DFT results

GaAlO₃ (space group R3c), -1% uniaxial strain along [1-100] / HSE06 / computed smallest valence-to-conduction band gap at the same k-point: 5.898 eV; vs observed: GaAlO3 (alloy, R-3c): band gap 6.45 eV (film, XPS energy-loss onset)
KHF2 (space group I4/mcm), +1.5% uniaxial strain along [100] / r²SCAN / computed smallest valence-to-conduction band gap at the same k-point: 8.434 eV